[HSE06@PBE] CsSrBr₃(100) surface (Pnma, No. 62), film 8.4 angstroms in thickness: calculated lowest direct band-gap energy E_dir = 5.346 eV
[HSE06 hybrid DFT] HgSe, slab model of the (110) surface, thickness ~9 Å, S replacing the outermost Se atoms: calculated lowest direct band-gap energy E_dir = 1.311 eV
[DFT (PBEsol)] monoclinic GaAlO₃(110) surface (C2/m, No. 12), film 11.6 angstroms in thickness: calculated lowest direct band-gap energy E_dir = 2.008 eV; vs lab value: GaAlO3 (alloy, R-3c): band gap = 6.45 eV (film, XPS energy-loss onset)
[PBEsol+U] Tl₂TiF₆(11-20) surface (P-3m1, No. 164), film 8.8 angstroms in thickness: calculated lowest direct band-gap energy E_dir = 3.926 eV